Calculated properties

At the PET-OMAD-S (machine-learned potential) level, In3 P2 Sb1 (P3m1, No. 156) (+2% biaxial strain in the (0001) plane) shows a V/N of 29 A^3/atom. At the MACE-MPA-0+D3(BJ) (machine-learned potential) level, Ga1 In1 Se1 Te1 (P-6m2, No. 187) (at 4 GPa) shows a V/N of 26 A^3/atom. At the PET-OMat-S (machine-learned potential) level, Al1 As2 Ga3 P2 (I2_12_12_1, No. 24) shows a V/N of 22 A^3/atom. At the PET-OMAD-S (machine-learned potential) level, Ca2 Ni6 P5 (I4/mmm, No. 139) (at 2 GPa) shows a V/N of 13 A^3/atom. According to optB88-vdW, AgZnSi (P-6m2) has a V/N of 17 A^3/atom. At the GGA-PBE level, Ir1 O3 Ru1 (R3c, No. 161) shows a V/N of 11 A^3/atom. At the SevenNet-0 (machine-learned potential) level, tetragonal strontium hafnate (I4/mcm, No. 140) shows a V/N of 14 A^3/atom. According to r²SCAN, Zn2GaIn3O8 (R-3m) (-1.2% biaxial strain in the (0001) plane) has a V/N of 12 A^3/atom. According to GGA-PBEsol, K4BeP2 (R-3m) has a V/N of 31 A^3/atom. Experiment gives K4BeP2 (R-3m) a volume of 32.36 Å³/atom (diffraction). At the SevenNet-l3i5 (machine-learned potential) level, C14 TiFe2 (-4.5% biaxial strain in the (0001) plane) shows a V/N of 12 A^3/atom. Experiment gives unstrained TiFe2 (P63/mmc) a volume of 13.00 Å³/atom (diffraction). According to GGA-PBEsol, Ca2NCl (P-3m1) has a V/N of 19 A^3/atom. According to GGA-PBEsol, calcium titanate (CaTiO3) (P4mm, No. 99) has a V/N of 12 A^3/atom. Measurements on CaTiO3 (Pnma) find a volume of 11.17 Å³/atom (diffraction). At the PET-OMAD-S (machine-learned potential) level, marcasite FeS2 (Pnnm) (-2% biaxial strain in the (001) plane) shows a V/N of 13 A^3/atom. Experiment gives unstrained FeS2 (Pnnm) a volume of 13.61 Å³/atom (diffraction). According to MACE-MPA-0+D3(BJ) (machine-learned potential), ZrCl4 (P2/c) (at 3 GPa) has a V/N of 25 A^3/atom. As measured, ZrCl4 (P2/c) at ambient pressure has a volume of 27.82 Å³/atom (diffraction). According to PET-MAD-S 1.6 (machine-learned potential), Bi1 Cl6 Cu1 Rb2 (P4/mmm, No. 123) has a V/N of 29 A^3/atom. At the GGA-PBE level, Pt1 Zn1 (P6_3/mmc, No. 194) shows a V/N of 17 A^3/atom. In the lab, Pt1 Zn1 (P4/mmm) shows a volume of 14.40 Å³/atom (diffraction). At the SCAN level, N2 Nb1 Ti1 (P4/mmm, No. 123) (+1.6% uniaxial strain along [001]) shows a V/N of 10 A^3/atom. According to PBE+D3(BJ), I2 S1 Sb2 Se1 (P2_1/m, No. 11) (-2.4% uniaxial strain along [001]) has a V/N of 29 A^3/atom. At the GGA-PBEsol level, niobium arsenide (NbAs) (I4_1md, No. 109) (-2% biaxial strain in the (001) plane) shows a V/N of 17 A^3/atom. Measurements on unstrained NbAs (I41md) find a volume of 17.39 Å³/atom (diffraction). At the rigid-ion Morse (force field) level, zinc metasilicate (ZnSiO3) (C2/m, No. 12) (-1.5% uniaxial strain along [010]) (remark: doubtful: it relaxed to a cell whose proportions differ from the given one's by over 8%) shows a V/N of 11 A^3/atom. Measurements on unstrained ZnSiO3 (C2/c) find a volume of 11.05 Å³/atom (diffraction). At the PET-OMat-S (machine-learned potential) level, B1 In4 Sb5 (Cm, No. 8) shows a V/N of 32 A^3/atom. According to GGA-PBE, N3 Nb1 Ta1 V1 (P-6m2, No. 187) (P-6m2 order with 14% unlike pairs) has a V/N of 10 A^3/atom. According to GGA-PBEsol, Co3 O6 Pd2 Pt1 (C2/m, No. 12) (-0.75% biaxial strain in the (010) plane) has a V/N of 10 A^3/atom. At the PET-OMAD-S (machine-learned potential) level, Ge1 Ti1 (F-43m, No. 216) shows a V/N of 24 A^3/atom.